First-principles data

trigonal PbSi4C4Sn in P3m1, #156, biaxially strained by +2.4% in the (0001) plane
functional: rSCAN
density of states within about 0.2 eV of the Fermi energy: 0.165 states/eV per atom

fcc cobalt metal
functional: DFT (PBEsol)
density of states within about 0.2 eV of the Fermi energy: 1.122 states/eV per atom
mean Fermi speed: 3.862 10⁵ m/s
near-EF spin polarization: -73.22 %
Hill shear modulus: 119.0 GPa
aggregate Young's modulus Y (VRH): 306.8 GPa
elastic constant C11: 337.8 GPa
experimental value: Young's modulus = 199.7 GPa (β (fcc), 298 K), C11 = 225 GPa (298 K); Co (P63/mmc): shear modulus = 76.532 GPa

monoclinic Au3In2Ag in C2/m, #12
functional: WC
density of states within about 0.2 eV of the Fermi energy: 0.284 states/eV per atom

Pb2Si3C4Ge in R3m, on the lattice of Sn2Si3C4Ge
functional: rev-vdW-DF2
density of states within about 0.2 eV of the Fermi energy: 0.176 states/eV per atom

orthorhombic Co4HfNbSi4 in Cmmm, #65, biaxially strained by +1.6% in the (010) plane
functional: PBE+SOC
density of states within about 0.2 eV of the Fermi energy: 0.588 states/eV per atom

cubic ruthenium monosilicide in Pm-3m, #221, keeping the CoSi lattice
functional: SCAN
density of states within about 0.2 eV of the Fermi energy: 0.108 states/eV per atom

TiVHfS6, sheet
functional: DFT (PBEsol)
density of states within about 0.2 eV of the Fermi energy: 0.477 states/eV per atom
near-EF spin polarization: 52.54 %
max. atomic spin moment ms: 0.642 Bohr magnetons

CsCl-type ruthenium monoaluminide, uniaxial strain ε = -1.5% along [001]
functional: DFT-LDA
density of states within about 0.2 eV of the Fermi energy: 0.762 states/eV per atom
mean Fermi speed: 5.738 10⁵ m/s
energy difference ΔE with respect to the unstrained lattice: 2.332 meV atom⁻¹
uniaxial tensile stress (negative in compression): -3.799 GPa

V4MoCAs4 in P3m1
functional: revPBE
density of states within about 0.2 eV of the Fermi energy: 0.481 states/eV per atom

monoclinic Ta2Nb2TiC5 in Cm, #8, biaxially strained by -2.4% in the (010) plane
functional: DFT (PBE)
density of states within about 0.2 eV of the Fermi energy: 0.310 states/eV per atom
energy difference ΔE with respect to the unstrained lattice: 26.98 meV atom⁻¹
mean biaxial stress (tension positive): -16.59 GPa

trigonal Ga2AlN2Sb in P3m1, #156
functional: DFT-LDA
remark: doubtful
density of states within about 0.2 eV of the Fermi energy: 0.241 states/eV per atom

rhombohedral Pb2SiC2 in R3m, #160
functional: revPBE
remark: doubtful
density of states within about 0.2 eV of the Fermi energy: 0.307 states/eV per atom

tetragonal IrRhAl2 in P4/mmm, #123, biaxially strained by +1% in the (001) plane
functional: revTPSS
density of states within about 0.2 eV of the Fermi energy: 0.277 states/eV per atom
mean Fermi speed: 4.387 10⁵ m/s
energy difference ΔE with respect to the unstrained lattice: 3.212 meV atom⁻¹
mean biaxial stress (tension positive): 3.850 GPa

orthorhombic FeNiGe2 in Pmc21, #26, biaxially strained by -0.75% in the (001) plane
functional: DFT (PBEsol)
density of states within about 0.2 eV of the Fermi energy: 0.760 states/eV per atom
near-EF spin polarization: -55.71 %
max. atomic spin moment ms: 1.386 Bohr magnetons

PtAu in R-3m
functional: DFT (PBEsol)
density of states within about 0.2 eV of the Fermi energy: 0.584 states/eV per atom
mean Fermi speed: 6.346 10⁵ m/s
Hill shear modulus: 53.64 GPa
aggregate Young's modulus Y (VRH): 149.3 GPa
elastic constant C11: 341.2 GPa
elastic constant C12: 183.5 GPa

Fe2Pt3Ni3 in Pmm2, +2.4% biaxial strain in the (001) plane
functional: DFT (PBEsol)
remark: doubtful
density of states within about 0.2 eV of the Fermi energy: 0.771 states/eV per atom

tetragonal PtNi2RuAl2 in P4mm, #99
functional: r2SCAN meta-GGA
density of states within about 0.2 eV of the Fermi energy: 0.867 states/eV per atom

rhombohedral ZrW3TiC5 in R3m, #160, biaxially strained by -1.2% in the (0001) plane
functional: DFT (PBE)
density of states within about 0.2 eV of the Fermi energy: 0.438 states/eV per atom

hexagonal cobalt monoselenide in P63/mmc, #194, keeping the TiSe lattice
functional: DFT (PBE)
density of states within about 0.2 eV of the Fermi energy: 1.509 states/eV per atom
mean Fermi speed: 1.754 10⁵ m/s
near-EF spin polarization: -48.99 %
max. atomic spin moment ms: 0.928 Bohr magnetons

MoRuSi in P-62m
functional: revPBE
remark: doubtful: the average over energy may be far from the value at the Fermi level itself, and can even change the other way
density of states within about 0.2 eV of the Fermi energy: 1.024 states/eV per atom

tetragonal Sn2GeC in P-4m2, #115, biaxially strained by +2% in the (001) plane
functional: revPBE
remark: doubtful
density of states within about 0.2 eV of the Fermi energy: 0.107 states/eV per atom

orthorhombic WMo in Cmmm, #65
functional: PW91
density of states within about 0.2 eV of the Fermi energy: 0.539 states/eV per atom
mean Fermi speed: 7.604 10⁵ m/s

LaNi2PbSi in I4mm
functional: DFT (PBE)
density of states within about 0.2 eV of the Fermi energy: 0.800 states/eV per atom

Zr2AlC MAX phase, uniaxial strain ∥ [0001]: +1%, transverse dimensions constant
functional: WC
density of states within about 0.2 eV of the Fermi energy: 0.344 states/eV per atom

cubic ZrIr4Zn in F-43m, #216
functional: DFT-LDA
density of states within about 0.2 eV of the Fermi energy: 0.795 states/eV per atom

orthorhombic ScNbSi4 in F222, #22
functional: DFT (PBE)
density of states within about 0.2 eV of the Fermi energy: 0.351 states/eV per atom

tetragonal SrFe2SnO6 in P4/mmm, #123, under 1.5 GPa pressure
functional: r2SCAN meta-GGA
density of states within about 0.2 eV of the Fermi energy: 0.275 states/eV per atom
near-EF spin polarization: 8.54 %
max. atomic spin moment ms: 3.189 Bohr magnetons

RuNbO4 in Cmmm, +2.4% uniaxial strain along [010], other dimensions held
functional: DFT (PBEsol)
density of states within about 0.2 eV of the Fermi energy: 0.709 states/eV per atom
energy difference ΔE with respect to the unstrained lattice: 8.475 meV atom⁻¹
uniaxial tensile stress (negative in compression): 10.14 GPa

hcp ruthenium metal in P63/mmc, #194, under 6 GPa pressure
functional: DFT (PBEsol)
density of states within about 0.2 eV of the Fermi energy: 0.766 states/eV per atom
mean Fermi speed: 6.806 10⁵ m/s

D022 VNi3 in I4/mmm, at 3 GPa
functional: DFT (PBE)
density of states within about 0.2 eV of the Fermi energy: 0.645 states/eV per atom
mean Fermi speed: 2.785 10⁵ m/s

tetragonal Th2BiN2 in I4/mmm, #139, under 2 GPa pressure
functional: optB86b-vdW
density of states within about 0.2 eV of the Fermi energy: 0.184 states/eV per atom

trigonal YAl2Ge2 in P-3m1, #164
functional: r2SCAN meta-GGA
density of states within about 0.2 eV of the Fermi energy: 0.292 states/eV per atom